Calculated properties

- La<sub>3</sub>SbBiAs [C2/c]: HISS+SOC calculated electronic band gap 0.0 eV
- chalcopyrite AgInSe<sub>2</sub> [I-42d]: DFT-LDA (remark: doubtful: it includes the strain energy of another functional's geometry) formation energy per atom -0.3 eV/atom [expt.: formation enthalpy = -241.8 kJ/mol]
- SrInS2Cl [C2/m]: PET-MAD-S 1.6 (machine-learned potential) (remark: without LO-TO splitting) highest-frequency Γ mode without LO–TO splitting 314 cm⁻¹
- W<sub>3</sub>Cr [Fm-3m]: r2SCAN meta-GGA formation energy per atom 0.1 eV/atom
- LiAg<sub>2</sub>Ge [Fm-3m]: WC calculated electronic band gap 0.0 eV
- HfTi2Pt4As4 [I-42m]: PET-MAD-S 1.6 (machine-learned potential) min. optical phonon freq. at Γ (imag. as negative) 79.32 cm⁻¹, κ<sub>l</sub>,avg (300 K) 6.085 W/(m·K), κ<sub>lat</sub> ⊥ c at 300 K 6.493 W/(m·K), lattice thermal conductivity κ<sub>L</sub> along c at 300 K 5.271 W/(m·K), κ<sub>l</sub>,avg (300 K, no isotope scattering) 6.123 W/(m·K)
- zircon-type LaVO<sub>4</sub>: r²SCAN+D3(BJ) direction-averaged optical dielectric constant 3.932, directionally averaged long-wavelength refractive index 1.983, birefringence (n<sub>e</sub> − n<sub>o</sub>) 0.203
- HfNbSi [Ima2]: r2SCAN meta-GGA room-temperature resistivity 30 μΩ cm
- BaAg2Si2 [I4/mmm], +1% biaxial strain in the (110) plane: r2SCAN meta-GGA (remark: without LO-TO splitting) highest-frequency Γ mode without LO–TO splitting 346 cm⁻¹
- Zr2Ta2Rh [I4/mmm]: DFT (PBEsol) formation energy per atom -0.3 eV/atom
- TiPtS<sub>4</sub> [P-3m1], cell parameters taken from TiPtSe<sub>4</sub>: optB88-vdW (remark: without LO-TO splitting) highest-frequency Γ mode without LO–TO splitting 312 cm⁻¹
- ScIn2AlN4 [R-3m]: DFT (PBEsol) Debye temperature (elastic) 621.0 K
- AlB2-type BaGa<sub>2</sub>: r2SCAN meta-GGA crystal density 5.309 g/cc, mean nearest-neighbour (NN) spacing 2.904 Å, unit cell dimension a 4.411 Å, cell length c 5.137 Å, average of the 12 shortest interatomic distances from the Ba site 3.617 Å [expt.: a = 4.432, c = 5.064 Å (AlB2 type)]
- ordered Ba<sub>0.5</sub>Sr<sub>0.5</sub>I<sub>2</sub> [R-3m]: DFT (PBEsol) cell volume per atom 43 A^3/atom
- NbCu<sub>2</sub> [P6/mmm]: MACE-MPA-0 (machine-learned potential) cell volume per atom 14 A^3/atom
- SnGe3C2 [P3m1], at 5 GPa: HSE06 hybrid DFT min. optical phonon freq. at Γ (imag. as negative) 60.07 cm⁻¹
- Y<sub>2</sub>Au<sub>2</sub>Te [P-6m2]: DFT-LDA formation energy per atom -1.0 eV/atom
- ThSe<sub>2</sub>Cl<sub>2</sub> [C2/m], (001) plane strained biaxially by +3%: r²SCAN+D3(BJ) cell volume per atom 31 A^3/atom
- Cu3VS3Se [R3m], +1.5% uniaxial strain along [11-20], other dimensions held: DFT (PBEsol) min. optical phonon freq. at Γ (imag. as negative) 88.71 cm⁻¹, direction-averaged optical dielectric constant 7.796, directionally averaged long-wavelength refractive index 2.792
- CsCl-type MnRh: HSEsol net spin moment 2.3 μ_B/atom
- Zr<sub>2</sub>Se [P6<sub>3</sub>/mmc]: MACE-MPA-0 (machine-learned potential) cell volume per atom 22 A^3/atom [expt.: Zr2Se (Pnnm): volume = 19.91 Å³/atom (diffraction)]
- Sc3Pt2Sn3 [P-62m]: HSE06 hybrid DFT calculated electronic band gap 0.0 eV
- LaMoN<sub>3</sub> [Pmc2<sub>1</sub>], +1.6% strain along the [010] axis, no transverse cell relaxation: DD-RSH-CAM+SOC calculated electronic band gap 1.7 eV
- Ba<sub>2</sub>Ga<sub>3</sub>Si [P6/mmm]: optPBE-vdW electronic DOS in a window of about ±0.4 eV centered on the Fermi energy 0.493 states/eV per atom